intermetallic La<sub>2</sub>Zn<sub>3</sub>InAl<sub>4</sub> (No. 115), neutral In on the Zn site (4-fold site), 30 atoms/cell | HSE (remark: doubtful) | density of states within about 0.4 eV of the Fermi level: 0.202 states/eV per atom
intermetallic CoNi<sub>3</sub> (No. 187) | GGA-PBEsol | density of states within about 0.2 eV of the Fermi level: 1.382 states/eV per atom | mean Fermi velocity: 2.484 10⁵ m/s | spin polarisation near the Fermi level: -76.59 % | largest spin moment on one atom: 1.714 μB [measured: CoNi3 (Fm-3m): ordered moment = 1.9 μB (for Co, neutron diffraction)]
intermetallic Sc<sub>7</sub>Hf<sub>2</sub> (No. 162), Sc-site Y (next to 2 Hf and 10 Sc), with 14.3% yttrium | DFT-LDA | density of states within about 0.4 eV of the Fermi level: 1.621 states/eV per atom
ZrBrCl (No. 11), atomically thin sheet, 2 layers thick | HSE03 (remark: doubtful) | electron effective mass: 0.51 m_e
intermetallic MnFe<sub>3</sub>PtPd (No. 25) | HSE | calculated band gap: 0.00 eV
VMo3, (010) film, about 9 Å thick ({110} on the underlying cubic axes), with Ti for the outermost V | vdW-DF3-opt2 (remark: doubtful) | density of states within about 0.2 eV of the Fermi level: 0.924 states/eV per atom
Ga<sub>2</sub>AlNP<sub>2</sub> (No. 119) | HISS | calculated smallest direct gap: 1.904 eV
Sr<sub>3</sub>CaIr<sub>2</sub>Au<sub>2</sub>In<sub>8</sub> (No. 8) | HSE | formation energy: -0.54 eV/atom
Ca<sub>2</sub>Cu<sub>4</sub>AlGe<sub>3</sub> (calcium copper aluminum germanide) (No. 21), Cu-site Mn (site 3 of 3), substitution level 1/12 | HSE | density of states within about 0.4 eV of the Fermi level: 0.326 states/eV per atom | spin polarisation near the Fermi level: 0.00 % | largest spin moment on one atom: 4.159 μB
Zn<sub>2</sub>Sn<sub>2</sub>PSb<sub>3</sub> (No. 5), Zn-site Ga, substitution level 1/8 | r²SCAN | calculated gap between filled and empty levels: 0.000 eV
intermetallic HfNbMn<sub>2</sub>(110) (No. 225), film thickness 4.3 Å | PBEsol+DMFT | largest lasting moment of a d shell in the paramagnet: 1.355 μB | largest instantaneous moment of a d shell: 2.367 μB | mass enhancement of the quasiparticles: 2.287
trirutile nickel tantalate(001), film thickness 18.0 Å | WC | magnetic moment: 0.22 μB/atom
intermetallic Hf<sub>5</sub>Ru<sub>6</sub>Sn (No. 71) | HSE | calculated band gap: 0.00 eV
Fe<sub>3</sub>B<sub>4</sub> (iron boride) (No. 71), B-site C (9-fold site), substitution level 1/20 | GGA-PBEsol | substitution energy: 1.78 eV
MgO (Fm-3m), Be substituting for Mg, 1 in 27 | HSE | calculated widest gap near the Fermi level: 6.413 eV | calculated gap between filled and empty levels: 6.413 eV [measured: undoped MgO (Fm-3m): band gap = 7.8 eV (direct)]
tungsten monoboride (WB) (No. 15), W-site Pt, substitution level 1/14 | rev-vdW-DF2 (remark: doubtful: it includes the strain energy of another functional's geometry) | substitution energy: 1.91 eV
Ag2GeS3 (Cc) | GGA-PBEsol | formation energy: -0.24 eV/atom [measured: Ag2GeS3 (Cmc21): formation enthalpy = -198 kJ/mol (298 K, EMF)]
Sc6As2S (C2/m), (110) surface, 3.5 Å film | GGA-PBEsol | density of states within about 0.2 eV of the Fermi level: 1.477 states/eV per atom
W<sub>3</sub>MoSe<sub>8</sub> (tungsten molybdenum selenide) (No. 187), Se-site Te (site 4 of 4), substitution level 1/24 | MACE-MPA-0+D3(BJ) (machine-learned potential) | substitution energy: 0.81 eV
uranium dibismuthide (UBi<sub>2</sub>) (No. 129) | rMS-RPBEl (remark: not the ground state) | magnetic moment: 0.70 μB/atom
intermetallic LaPt<sub>4</sub>Zn (No. 216), neutral N interstitial, 24 atoms/cell | r²SCAN+SOC | density of states within about 0.4 eV of the Fermi level: 0.430 states/eV per atom
TiNb5Al2C4 (P3m1), Zr substituting for Nb (site 2 of 5), 1 in 20 | HSE (remark: doubtful: the cell isn't fully relaxed) | substitution energy: -0.12 eV
ZnAl2SnN4 (Pm), neutral Li interstitial, 32-atom cell | r²SCAN | calculated widest gap near the Fermi level: 1.263 eV | calculated gap between filled and empty levels: 0.000 eV
ZrNb2WN4 (P3m1), (11-20) surface, 7.4 Å film | GGA-PBEsol | calculated band gap: 0.00 eV
Ba<sub>5</sub>In<sub>4</sub>S<sub>7</sub>Te<sub>4</sub> (No. 44) | GGA-PBEsol | calculated widest gap near the Fermi level: 1.219 eV | calculated gap between filled and empty levels: 1.219 eV [measured: band gap = 2.13 eV (optical absorption edge)]
intermetallic Hf<sub>2</sub>In<sub>4</sub>Ga (No. 127), neutral Ga interstitial, 28 atoms/cell | r²SCAN-L (remark: doubtful) | refractive index at 589 nm: 3.727
tetragonal SiS2 (I-42d), Fe substituting for Si, 12.5% Fe | HSE | calculated widest gap near the Fermi level: 1.471 eV | calculated gap between filled and empty levels: 0.825 eV | net spin moment of the cell: 4 μB | largest spin moment on one atom: 3.530 μB
intermetallic Ti<sub>4</sub>GaSn (No. 187) | HSE | density of states within about 0.2 eV of the Fermi level: 0.585 states/eV per atom
chalcopyrite copper indium sulfide, In-site As, substitution level 1/8 | r²SCAN+D3(BJ) | calculated widest gap near the Fermi level: 0.566 eV | calculated gap between filled and empty levels: 0.566 eV [measured: undoped CuInS2 (chalcopyrite, I-42d): band gap = 1.55 eV]
Mg3CdHgSeTe4 (Cm) | MACE-MPA-0+D3(BJ) (machine-learned potential) | transverse speed of sound in a polycrystal: 1.587 km/s | elastic Debye temperature: 166.3 K
intermetallic Ir<sub>4</sub>Ag<sub>2</sub>Rh (No. 63) | DFT-LDA | density of states within about 0.4 eV of the Fermi level: 1.066 states/eV per atom
HfTi<sub>4</sub>N<sub>4</sub> (hafnium titanium nitride) (No. 87) | GGA-PBEsol | lowest optical phonon at the zone centre (negative if imaginary): 151.0 cm⁻¹